Calculations on Cd4MgHgBe2Te8 (space group #44) with r²SCAN yield a theoretical smallest direct gap of 1.262 eV. With LDA, we obtain for LuTaO4 (space group #36) a theoretical smallest direct gap of 3.744 eV. With TASK, we obtain for Pb2CdSnTe4 (space group R3m) (-1.5% uniaxial strain along [0001]) a theoretical smallest direct gap of 1.311 eV. Calculations on ZnHgSSe (space group #156) with rVV10+U (remark: doubtful: the gap is so narrow that the bands may be crossed or inverted) yield a theoretical smallest direct gap of 0.111 eV. With M06-SX, we obtain for AgIn3Sb2Se2 (space group P-4m2) a theoretical smallest direct gap of 0.247 eV. Measurements on ZrO2 (tetragonal, P42/nmc) find a smallest direct gap of 5.87 eV (film, nanostructure, 5 nm layers in Al2O3 nanolaminate, Al2O3 absorption subtracted, optical transmission and reflection). With MS1, we obtain for ZrO2 (space group #137) (+0.75% shear strain between [001] and [110]) a theoretical smallest direct gap of 4.670 eV. Calculations on YScIn2N4 (space group #160) with vdW-DF-cx yield a theoretical smallest direct gap of 1.176 eV. Experiment gives unstrained InS (orthorhombic, Pnnm) a smallest direct gap of 2.58 eV (single crystal, 10 K, optical absorption). Calculations on InS (space group Pnnm) (+3% shear strain between [010] and [001]) with HSE06 yield a theoretical smallest direct gap of 2.539 eV. Calculations on Cu3AuS2 (space group R32) (+3% uniaxial strain along [0001]) with GW (G₀W₀@r2SCAN) yield a theoretical smallest direct gap of 1.729 eV. With HSE06, we obtain for Ge3Si3C2 (space group Pmm2) (-3.6% uniaxial strain along [001], other dimensions held) a theoretical smallest direct gap of 0.443 eV. Calculations on C2H4N2S2 (space group #14) (at 3 GPa) with HSE06+D3(BJ) yield a theoretical smallest direct gap of 3.246 eV. With PBEsol, we obtain for SrS3 (space group #41) (-1.2% biaxial strain in the (001) plane) a theoretical smallest direct gap of 0.873 eV. Calculations on W3S2Se2Te2 (space group #156) (at 1.5 GPa) with GW (G₀W₀@HSE06) (remark: doubtful: the step to a band edge, which was taken from another method's bands, may not hold here) yield a theoretical smallest direct gap of 2.134 eV. With HSE06, we obtain for ilmenite-type CaSnO3 (+1.5% shear strain between [1-100] and [11-20]) a theoretical smallest direct gap of 5.008 eV and a median energy of the optical transitions of 10.74 eV. Calculations on LuAgSe2 (space group #113) with HSEsol yield a theoretical smallest direct gap of 1.849 eV. With HSE06, we obtain for In2GaAlS4 (space group I-4) a theoretical smallest direct gap of 2.538 eV. In the lab, WSe2 (2H, P63/mmc) at ambient pressure shows a smallest direct gap of 1.71 eV (77 K, A exciton transition energy, exciton binding not added). With AK13, we obtain for WSe2 (space group #187) (at 4 GPa) a theoretical smallest direct gap of 1.841 eV. Calculations on Sr2Ca2Bi2Se (space group I4/mmm) (at 4 GPa) with ωB97X yield a theoretical smallest direct gap of 4.728 eV and a median energy of the optical transitions of 7.287 eV. Experimentally, unstrained TlGaTe2 (I4/mcm) has a hole mass of 0.73 m_e (Hall effect analysis). With HSE06, we obtain for TlGaTe2 (space group #40) (on the lattice of CsGaTe2) a theoretical smallest direct gap of 1.521 eV and a hole mass (harmonic mean over directions) of 0.757 m_e. Calculations on C6H6N4O2 (space group #2) with r2SCAN+D3(BJ) (remark: doubtful: the cell isn't fully relaxed) yield a theoretical smallest direct gap of 2.789 eV. Calculations on Hg6STe5 (space group P3m1) with M06-2X yield a theoretical smallest direct gap of 2.028 eV. With HSE06, we obtain for Cs2Hg2Te3 (space group C2/m) a theoretical smallest direct gap of 0.971 eV. Calculations on C46H54Si2 (space group #2) with HSE06+D3(BJ) (remark: doubtful: the cell isn't fully relaxed) yield a theoretical smallest direct gap of 1.825 eV and a hole mass (harmonic mean over directions) of 2.259 m_e. With rVV10, we obtain for C3H8ClNO4 (space group #14) a theoretical smallest direct gap of 5.719 eV. Calculations on CrS2 (space group #42) (on the lattice of VS2) with HSE06+D3(BJ) yield a theoretical smallest direct gap of 0.968 eV and a median energy of the optical transitions of 2.387 eV. With GW (G₀W₀@HSE06), we obtain for Ca3HfSnO7 (space group #107) a theoretical smallest direct gap of 5.836 eV. In the lab, BP (F-43m) shows a smallest direct gap of 4.25 eV (film, photo- and electroreflectance). Calculations on wurtzite BP (+4.5% shear strain between [1-100] and [11-20]) with HSE06 yield a theoretical smallest direct gap of 3.017 eV, a hole mass (harmonic mean over directions) of 0.338 m_e, an energy relative to the unstrained cell of 13.67 meV/atom and a shear stress of 8.437 GPa. Calculations on ScOCl (space group #12) with DD-r2SCANH yield a theoretical smallest direct gap of 7.341 eV. Experiment gives N2 (Pa-3) an optical gap of 8.5 eV (film, 6 K, VUV absorption). Calculations on γ-nitrogen (N) with rSCAN yield a theoretical smallest direct gap of 7.580 eV. With r²SCAN, we obtain for K2CuAuCl6 (space group #139) (+0.5% biaxial strain in the (001) plane) a theoretical smallest direct gap of 0.310 eV. With r²SCAN, we obtain for MgB4 (space group #62) (-1.2% biaxial strain in the (100) plane) a theoretical smallest direct gap of 0.767 eV. When unstrained LiNbO3 (R3c) is measured, the smallest direct gap is 3.8 eV (single crystal, optical absorption). Calculations on LiNbO3 (space group R-3c) (on the lattice of LiUO3) with r2SCANh yield a theoretical smallest direct gap of 2.929 eV.